formula	space group	observed	method	volume [Å³/atom]
monoclinic TiSnGe4O12	C2, No. 5	-	PBEsol	13.2
monoclinic Pd2AuAgCu2Sn2	Pm, No. 6	-	WC	16.2
cristobalite SiO2	P4_12_12, No. 92	volume 14.36 Å³/atom (301 K, diffraction)	MACE-MPA-0 (machine-learned potential)	15.5
Pt10AuAlP2	Pmmm	-	PBE	15.6
hexagonal Mg5In	P-62m, No. 189	-	PET-OMat-S (machine-learned potential)	22.9
hexagonal Sr4Al3GaGe4	P-6m2, No. 187	-	PBEsol	24.6
Si2Se3S	C2	-	PBE	26.4
Zn2SSe	R3m	-	LDA	20.5
monoclinic Al3In5Ga2As10	Pm, No. 6	-	r2SCAN	25.5
rhombohedral BiSb	R3m, No. 160	-	PET-OMAD-S (machine-learned potential)	32.3
triclinic Ga4ScAl3O12	P1, No. 1	-	MACE-MPA-0 (machine-learned potential)	10.8
orthorhombic TaMoIr2Si2	Pmc2_1, No. 26	-	PBEsol	14.3
orthorhombic YSc2AlN4	Cmmm, No. 65	-	PBE	11.6
monoclinic Pb9Cd3SeS5Te6	Cm, No. 8	-	r2SCAN	29.2
orthorhombic Se	Pbam, No. 55	Se (P21/c): volume 30.13 Å³/atom (diffraction)	PBE+D3(BJ)	23.0
B20 RuGe	-	-	rev-vdW-DF2	14.8
tetragonal Sc2Ni2Sn	P4/mbm, No. 127	volume 17.00 Å³/atom (diffraction)	MACE-MPA-0 (machine-learned potential)	17.1
orthorhombic Ti2Ni2GeSi	Pmn2_1, No. 31	-	SevenNet-l3i5 (machine-learned potential)	13.6
2H-WSSe	P6_3mc, No. 186	-	PET-OMat-S+D3(BJ) (machine-learned potential)	18.7
orthorhombic PtSi2C2Sn	Imm2, No. 44	-	CHGNet 0.3.0 (machine-learned potential)	14.6
trigonal Zn3SeTe2	P3m1, No. 156	-	PBE	27.3
orthorhombic GeS	Pnma, No. 62	volume 20.48 Å³/atom (diffraction)	LDA	19.0
hexagonal InS	P6_3/mmc, No. 194	InS (Pnnm): volume 23.29 Å³/atom (diffraction)	PET-OMAD-S+D3(BJ) (machine-learned potential)	24.7
monoclinic In4Al4P4SbAs3	Cm, No. 8	-	SevenNet-l3i5 (machine-learned potential)	25.7